Calculated properties

DFT (PBE) predicts that KCu2VSe4 (Ama2) has an average volume per atom of 25.7 A^3/atom. Measurements on it find a volume of 24.37 Å³/atom (293 K, diffraction).
MACE-MPA-0 (machine-learned potential) predicts that Fe4GeSi3 (#146) (-2% biaxial strain in the (0001) plane) has an average volume per atom of 10.9 A^3/atom.
AM05 predicts that SrNbO2Se (P4/mmm) (at 5 GPa) has an average volume per atom of 16.5 A^3/atom.
SevenNet-l3i5 (machine-learned potential) gives Cu2Cd5 (P63/mmc) (+0.75% uniaxial strain along [0001]) an average volume per atom of 19.0 A^3/atom.